Mo2CoNi [I4/mmm], neutral cobalt-on-molybdenum antisite, 32-atom cell, from the pure elements; DFT-PBEsol; formation energy 0.42 eV
Mg2Pt3Al [Cmmm], Cu substituting for Mg (site 3 of 3), 1 in 12; BEEF-vdW; near-Fermi-level density of states (DOS, window half-width ≈ 0.4 eV) 0.257 states/eV per atom
CuGaAl [P4/nmm], (101) facet, 9.9 Å film; r2SCAN+D3(BJ); specific surface energy 1.56 J m-2
silicon arsenide, two-dimensional (2D) nanosheet; HISS+SOC; calculated widest band gap in the vicinity of the Fermi level 2.726 eV; calculated gap between the highest occupied and lowest unoccupied levels 2.726 eV
Nb2V3Fe [R-3m], cobalt substituting for iron, 1 in 4; SCAN+rVV10; near-Fermi-level density of states (DOS, window half-width ≈ 0.4 eV) 1.022 states/eV per atom
Ta2W2Mo [R-3m], (11-20) surface, 9.0 Å film; DFT-r2SCAN; specific surface energy 3.04 J m-2
NbAu2Ag, (110)-oriented film, about 8 Å thick, with Cu for the outermost Ag; DFT-r2SCAN; work function Φ 4.44 eV
TiV2Si6 [C222], iron substituting for vanadium, 1 in 8; DFT-r2SCAN; near-Fermi-level density of states (DOS, window half-width ≈ 0.4 eV) 0.376 states/eV per atom
ZrPtSSe3 [Cm]; PET-OMat-S+D3(BJ) (machine-learned potential); atomic volume 22.3 Å^3/atom
Ruddlesden-Popper strontium orthotitanate, selenium substituting for oxygen (next to 2 Ti), 1 in 20; DFT-HSE06; calculated widest band gap in the vicinity of the Fermi level 2.838 eV; calculated gap between the highest occupied and lowest unoccupied levels 2.838 eV [experiment: undoped Sr2TiO4 (I4/mmm): band gap = 3.25 eV (powder, photoelectrochemical photocurrent spectrum)]
Nb4AlC3 [P63/mmc], lithium substituting for niobium (3-fold site), 12.5% Li; WC+SOC; near-Fermi-level density of states (DOS, window half-width ≈ 0.4 eV) 0.317 states/eV per atom
HfIrAl2 [Cmcm]; PET-OMat-S (machine-learned potential); atomic volume 17.0 Å^3/atom
Sr7H12Cl2 [P-6], Na substituting for Sr (3-fold site), 1 in 14; mBJ; calculated widest band gap in the vicinity of the Fermi level 5.232 eV; calculated gap between the highest occupied and lowest unoccupied levels 0.000 eV
Ir4Ni [R-3m], (0001) facet, 10.7 Å film; DFT-HSE06 (remark: doubtful: it includes the strain energy of another functional's geometry); specific surface energy 2.75 J m-2
Ni3Al2ZnGa [C2/m]; DFT-r2SCAN; heat of formation -0.42 eV/atom
Y2PdAg [P4/mmm]; PET-MAD-S 1.6 (machine-learned potential); bulk modulus K 71 GPa